DFT-PBEsol run on TiTaCo3Al3 (P-4m2) finished: unit-cell edge length a = 3.712 Å, lattice parameter c = 7.667 Å, ρ = 7.649 g cm⁻³, mean nearest-neighbour distance = 2.609 Å
HSEsol run on calcite-type AlBO3 (R-3c) finished: calculated E_gap = 7.78 eV
HSE03 run on MgBi2HfO6 (R3) finished: calculated E_gap = 4.02 eV
DFT-PBEsol run on orthorhombic AgCuSe (Cmcm), +1.8% shear strain between [001] and [100] (remark: without LO-TO splitting) finished: highest optical phonon frequency at Γ = 231 cm^-1
DFT-PBE run on rock-salt RbF (Fm-3m), -3% biaxial strain in the (110) plane, other dimensions held (remark: doubtful) finished: m_h* (harmonic average over directions) = 2.663 m_0
DFT (LDA) run on hexagonal Nb2RuC (P63/mmc) finished: near-Fermi-level density of states (DOS, window half-width ≈ 0.2 eV) = 0.645 states/eV per atom
DFT-r2SCAN run on orthorhombic Cd3SSeTe (Imm2), on the lattice of Hg3SSeTe finished: CBM effective mass = 0.10 m_0
DFT-r2SCAN run on orthorhombic AuSn2Sb2 (C222), -1.5% uniaxial strain along [100] finished: distance from antimony to the furthest atom in its first coordination sphere = 3.101 Å
DFT-PBE run on tetragonal ZrNbCN (P4mm), -1.5% uniaxial strain along [001] finished: cell volume per atom = 11.7 Å^3/atom
DFT-PBE run on orthorhombic HgPtO3 (Cmcm), at 4 GPa finished: cell volume per atom = 12.2 Å^3/atom
BKS (force field) run on alpha-cristobalite SiO2 (P41212) finished: cell volume per atom = 13.2 Å^3/atom [expt.: volume 14.36 Å³/atom (301 K, diffraction)]
DFT-PBE run on monoclinic ordered AlP0.5As0.5 (C2) finished: ρ = 2.998 g cm⁻³, mean nearest-neighbour distance = 2.414 Å, unit-cell edge length a = 5.617 Å, unit-cell parameter b = 16.84 Å, lattice parameter c = 5.616 Å, β (conventional cell) = 90.00 °
DFT-r2SCAN run on orthorhombic Sr2NiAlO5 (Ima2) finished: net spin moment = 0.11 μ_B/atom
DFT-PBEsol run on hexagonal LaTiAl4 (P6/mmm), +3% uniaxial strain along [11-20] finished: lattice parameter c = 6.816 Å, ρ = 4.092 g cm⁻³, mean nearest-neighbour distance = 2.738 Å, minimum distance from Al to its nearest neighbors = 2.573 Å, distance from aluminum to the furthest atom in its first coordination sphere = 3.288 Å, mean transverse strain ε_trans = -0.759 %
DFT (LDA) run on orthorhombic Na2SiO3 (Cmc21) (remark: doubtful: it includes the strain energy of another functional's geometry) finished: ΔH_f = -2.58 eV/atom [expt.: formation enthalpy -1563.1 kJ/mol (298 K)]
DFT-r2SCAN run on tetragonal Ba2PbSn3O9 (P4/mmm), +3% uniaxial strain along [100] finished: lattice parameter c = 12.26 Å, ρ = 7.667 g cm⁻³, mean nearest-neighbour distance = 2.225 Å, minimum distance from O to its nearest neighbors = 2.018 Å, distance from oxygen to the furthest atom in its first coordination sphere = 2.121 Å, mean transverse strain ε_trans = -0.692 %
DFT-PBEsol run on tetragonal ReMoO6 (P4/nmm), -4.5% biaxial strain in the (001) plane, other dimensions held finished: calculated E_gap = 0.00 eV
PBE0@PBE run on HfSn2S5Se, freestanding sheet, +1.2% biaxial strain in its plane finished: IP = 7.13 eV
GLLB-SC run on tetragonal In2AlAs3 (I-4m2) finished: CBM effective mass = 0.04 m_0
DFT-PBEsol run on cubic Sr3PCl3 (Pm-3m) finished: cell volume per atom = 30.2 Å^3/atom
PET-MAD-S 1.6 (machine-learned potential) run on trigonal ordered In0.5Ga0.5P (P3m1), -1.2% biaxial strain in the (0001) plane finished: E_strain = 3.352 meV/atom, ⟨σ_∥⟩ (tension positive) = -1.986 GPa
SevenNet-0+D3(BJ) (machine-learned potential) run on tetragonal RbKMnF4 (I4mm), +3% biaxial strain in the (100) plane finished: cell volume per atom = 18.3 Å^3/atom
DFT-PBE run on gray antimony (Sb), +1.5% uniaxial strain along [0001], other dimensions held finished: lowest q = 0 optical phonon frequency ν_opt (minus sign if imaginary) = 108.3 cm^-1
rVV10 run on HgSbS2 (R-3m) finished: near-Fermi-level density of states (DOS, window half-width ≈ 0.2 eV) = 0.514 states/eV per atom, average band velocity magnitude at E_F = 6.083 10⁵ m/s
DFT-PBE run on orthorhombic RuCo7 (Amm2), +2% uniaxial strain along [010], other dimensions held (remark: doubtful) finished: E_strain = 4.822 meV/atom
SevenNet-l3i5 (machine-learned potential) run on Li6AsPO8 (P23) finished: isotropic shear modulus μ (Hill approximation) = 36.64 GPa, polycrystalline Young's modulus (Hill) = 92.15 GPa, C11 = 118.6 GPa, C12 = 35.77 GPa, C44 = 33.76 GPa, Poisson's ratio from the Hill-averaged bulk and shear moduli = 0.258
DFT-PBE run on orthorhombic Fe3Co5B4 (Amm2), +1% uniaxial strain along [010] finished: net spin moment = 0.91 μ_B/atom
DFT (LDA) run on hexagonal MoPb2 (P6422), -0.75% uniaxial strain along [1-100] finished: E_strain = 0.408 meV/atom, uniaxial tensile stress (negative in compression) = -0.876 GPa
r2SCAN+rVV10 run on rhombohedral ScGeSbTe4 (R3m), -2% biaxial strain in the (0001) plane finished: cell volume per atom = 29.5 Å^3/atom
DFT-PBEsol run on cubic ordered Zn0.5Cd0.5 (Fd-3m) (remark: without LO-TO splitting) finished: highest optical phonon frequency at Γ = 121 cm^-1
DFT-r2SCAN run on monoclinic LaTaO4, +0.5% uniaxial strain along [010] finished: calculated lowest direct band-gap energy E_dir = 4.044 eV
rigid-ion Morse (force field) run on tetragonal Li6ZnO4 (P42/nmc), +1.5% biaxial strain in the (001) plane finished: lowest q = 0 optical phonon frequency ν_opt (minus sign if imaginary) = 148.8 cm^-1